GGA-PBE gives Ag5CuSn2 (Pmm2) (uniaxial strain ∥ [100]: +1.2%) a longest Sn bond length in the first coordination shell of 3.057 Å and a mean transverse strain ε_trans of -0.454 %.

r2SCAN+D3(BJ)-ATM gives ordered Cd0.5Zn0.5S (P-4m2) a mean atomic volume of 22.1 Å^3/atom.

PBEsol+D3 predicts that MgSnO2 (P4mm) (at 2 GPa) has a mh* (harmonic average over directions) of 0.856 m_e.

PET-OMat-S (machine-learned potential) predicts that RbVCrO6 (Imma) has a G_VRH of 82.87 GPa, an aggregate Young's modulus Y (VRH) of 201.0 GPa, an isotropic Poisson ratio (VRH) of 0.213, a polycrystalline longitudinal sound velocity of 7.644 km/s, a polycrystalline transverse sound velocity of 4.617 km/s and a ΘD (elastic) of 638.2 K.

MACE-MPA-0 (machine-learned potential) predicts that ScBa2NbO6 (P4/mmm) (-0.8% biaxial strain in the (001) plane) has a mean atomic volume of 14.4 Å^3/atom.

GLLB-SC predicts that ordered Ga0.5Al0.5N (Cm) has a theoretical direct band gap of 4.350 eV.

optB86b-vdW predicts that AlB2N3 (Cm) (at 2 GPa) (remark: doubtful) has a mh* (harmonic average over directions) of 1.090 m_e.

BLYP predicts that ordered Na0.8Li0.2F (R-3m) (remark: doubtful: it includes the strain energy of another functional's geometry) has a formation energy of -2.88 eV atom⁻¹.

GGA-PBEsol gives ordered HgS0.5Se0.5 (R3m) (using the Cd2SSe cell parameters) a lowest optical-branch frequency at the BZ center (negative for an imaginary mode) of 18.78 1/cm.

r²SCAN gives SrCaRu2O6 (P4/mmm) (8 GPa) (remark: doubtful) a DOS near EF (about ±0.2 eV) of 0.202 states/eV per atom and a maximum spin magnetic moment on a single atom of 1.061 Bohr magnetons.

PBE+U predicts that EuRe4B4 (P4_2/n) has a net spin moment of 0.78 μ_B/atom.

PET-OMAD-S (machine-learned potential) predicts that InPS4 (I-4) has a bulk elastic modulus of 19 GPa.

GGA-PBEsol gives Ti2CH (R-3m) a DOS near EF (about ±0.2 eV) of 0.559 states/eV per atom and a Fermi-surface average of vF of 3.380 10⁵ m/s.

PBE+D3(BJ) gives TiPt3S6Se2 (P3m1) (-2.4% (0001) biaxial strain) a length of lattice vector a of 3.494 Å, a lattice parameter c of 20.84 Å, a mass per unit volume of 7.412 g/cm^3, a mean nearest-neighbor separation of 2.412 Å, a minimum first-shell coordination distance d_min of Se of 2.470 Å and a longest Se bond length in the first coordination shell of 2.473 Å.

revPBE gives PbSe (F-43m) (remark: doubtful: it includes the strain energy of another functional's geometry) a total energy with respect to the NaCl-type structure of 124.5 meV/atom.

rev-vdW-DF2 gives Sc2Ge2Te5 (P-3m1) a mean atomic volume of 28.5 Å^3/atom.

GGA-PBEsol predicts that Na2BaNBr (P4/mmm) has a bulk elastic modulus of 30 GPa.

GGA-PBEsol predicts that Co3Fe (C2/m) (-2.4% (001) biaxial strain) has a mean atomic volume of 10.3 Å^3/atom.

WC predicts that NaCl-type indium(III) arsenide (uniaxial strain ∥ [110]: -0.8%) has a DOS near EF (about ±0.2 eV) of 0.559 states/eV per atom and a Fermi-surface average of vF of 8.492 10⁵ m/s.

r²SCAN predicts that Sc2YBAs4 (Pmmm) (5 GPa) has a length of lattice vector a of 3.577 Å, a length of lattice vector b of 5.567 Å, a lattice parameter c of 7.645 Å, a mass per unit volume of 5.338 g/cm^3, a mean nearest-neighbor separation of 2.529 Å and an average distance from the B site to its 6 nearest neighbors of 2.492 Å.

revPBE gives elemental silver (Fm-3m) a bulk elastic modulus of 82 GPa. Experimentally, it has a bulk modulus of 104 GPa (fcc, 293 K, adiabatic).

PBE+U gives Na2Co2SeO6 (C2/m) a maximum spin magnetic moment on a single atom of 2.690 Bohr magnetons.

GGA-PBE predicts that NaCl-type barium sulphide (3 GPa) has a mean atomic volume of 32.0 Å^3/atom. Experiment gives BaS (Fm-3m) at ambient pressure a volume of 32.58 Å³/atom (diffraction).

MACE-MPA-0+D3(BJ) (machine-learned potential) gives H2CdO2 (P-3m1) (-0.5% uniaxial strain along [0001]) a lowest optical-branch frequency at the BZ center (negative for an imaginary mode) of 227.1 1/cm.

r2SCAN+D3(BJ) predicts that YOs4Sb12 (Im-3) has a mean atomic volume of 23.7 Å^3/atom.

GGA-PBE predicts that V6AlSb (Pm-3) has a DOS near EF (about ±0.2 eV) of 1.512 states/eV per atom.

r²SCAN predicts that an isolated sheet of zirconium diselenide has a valence band maximum below the vacuum level of 6.02 eV.

PET-OMat-S (machine-learned potential) predicts that calcium disilicide (P-3m1) (using the BaSi2 cell parameters) has a lowest optical-branch frequency at the BZ center (negative for an imaginary mode) of 124.7 1/cm.

PBEsol+D3(BJ) predicts that Cu2CdSnO4 (P-3m1) has a net spin moment of 0.00 μ_B/atom.

TPSS gives Ba3Pb3V4S16 (C2/m) (remark: doubtful: it includes the strain energy of another functional's geometry) a formation energy of -0.99 eV atom⁻¹.

GGA-PBE predicts that cristobalite-type aluminium phosphate (I-4) has a theoretical electronic band gap of 5.65 eV. In the lab, AlPO4 (phase not stated) shows an optical gap of 8.1 eV.

GGA-PBE gives Ga2AlP3 (C222) (+3% biaxial strain in the (010) plane) a longest Al bond length in the first coordination shell of 2.406 Å and a strain along the (010) plane normal of -2.692 %.